Simulation summary

UBi2O6 (P-3m1) by HSE => calculated E_gap 2.98 eV
Rb2Pb2PAs (No. 156) by HSE12s => calculated E_gap 0.73 eV
C3H5N9 (No. 2), 3 GPa by r2SCAN+D3(BJ) => calculated E_gap 3.30 eV
Zn2SnGeN4 (No. 31) by DD-r2SCANH => calculated E_gap 2.05 eV
KCdCrBr6 (No. 149), (0001) in-plane biaxial strain of -1% by DD-PBE0 => calculated E_gap 4.12 eV
Ba2IrO4 (No. 139), constrained to the Sr2IrO4 lattice by LDA => calculated E_gap 0.00 eV; vs experimental value: Ba2IrO4 (I4/mmm): band gap 0.11 eV (film, 295 K, optical absorption edge)
Pb2Sn2TeSSe2 (No. 8) by HSE => calculated E_gap 0.86 eV
In4AlP4Sb (No. 44), (001) in-plane biaxial strain of -3% by HSE => calculated E_gap 0.83 eV
Mg4Sb2N (No. 139), constrained to the Mg4Bi2N lattice by GGA-PBEsol => calculated E_gap 0.00 eV
Cu2CdSnSeTe3 (No. 8) by r²SCAN (remark: doubtful: the gap is so narrow that the bands may be crossed or inverted) => calculated E_gap 0.10 eV
Pt5Al6 (No. 71) by GGA-PBEsol => calculated E_gap 0.00 eV
HfMo2Sn (P21/m) by PBEsol+DMFT => calculated E_gap 0.00 eV